Computed values

Crystal	Symmetry	Case	Theory	Remark	Cell volume per atom [Å³ per atom]	experiment
Zr2TeS	Pmc21	-	OFR2	-	22.0	-
Cu2SiSr	P6_3/mmc	-	PBEsol	-	19.1	-
Cu3Hg2In3Te8	P-4	-	SevenNet-l3i5 (machine-learned potential)	-	32.6	-
SiGe9	I-4m2	-	GFN1-xTB (tight binding)	-	24.1	-
β-MoSi2	P6_222	-1.2% biaxial strain in the (10-10) plane	PBEsol	-	13.0	unstrained MoSi2 (I4/mmm): volume 13.42 Å³/atom (diffraction)
MgPdSi2Sr	F222	-	TM	-	19.3	-
O6RuSrTe	P312	at 5 GPa	optB88-vdW	-	13.7	-
Au3Ti	I4/mmm	-	HSE06	-	16.9	-
MgRh2Ta	I4/mmm	-	PET-OMat-S (machine-learned potential)	-	15.5	-
GdO4V	I4_1/a	-	HSEsol	-	11.9	GdO4V (I41/amd): volume 13.86 Å³/atom (293 K, diffraction)
Hg3ZnSe3Te	Pm	-	r²SCAN+SOC	-	29.0	-
Ga2Al2PN3	Pmm2	-	PBEsol	-	12.8	-
BGa4P4Sb	R3m	at 6 GPa	PET-OMAD-S (machine-learned potential)	-	18.4	-
PdSn3Sr	I4mm	-	AM05	-	25.7	volume 25.77 Å³/atom (diffraction)
NaRhO2	R3m	-	PBEsol	-	11.0	NaRhO2 (R-3m): volume 10.75 Å³/atom (diffraction)
MnSe2	P6_3/mmc	-	optB88-vdW	not the ground state; doubtful	20.0	MnSe2 (Pa-3): volume 22.02 Å³/atom (diffraction)
NaBiF4	P4/mmm	-	AM05	-	14.6	-
MgRh4Sr	F-43m	-	r²SCAN+rVV10	-	17.4	-
Hg6S2Se5Zn	R3m	-	vdW-DF2	-	31.6	-
C4Si2TiW	P3m1	-	HSE06	-	11.6	-
Li3TaTe4	P-43m	-	PET-OMat-S (machine-learned potential)	-	37.0	-
BeMg3STe3	R3m	-	PET-OMat-S (machine-learned potential)	-	28.3	-
AlIr2Ti	I4/mmm	-	r2SCAN	-	14.2	-
Ni2CuSn	P63/mmc	-	LAK	-	14.6	Ni2CuSn (Fm-3m): volume 13.05 Å³/atom (diffraction)
Ag2Pt	Cmcm	-	PBEsol	-	16.0	-
AgK2O4Sb	I-4	-2% biaxial strain in the (001) plane	HSE06	-	18.9	-
AgAu5	Cmmm	-0.5% uniaxial strain along [010]	EAM (force field)	-	16.9	-
CdMgZr	P4/nmm	-	LDA	-	20.4	-
SiZn3	Pmm2	-	HSE06	-	15.7	-
rhombohedral Ca3O5Si	-	-0.5% uniaxial strain along [0001]	PET-MAD-S 1.6+D3(BJ) (machine-learned potential)	-	13.4	unstrained Ca3O5Si (R3m): volume 13.10 Å³/atom (diffraction)
V4WC4	I4/m	-	GFN1-xTB (tight binding)	-	9.3	-
CsYHgF6	P312	+2% uniaxial strain along [0001]	TM	-	22.1	-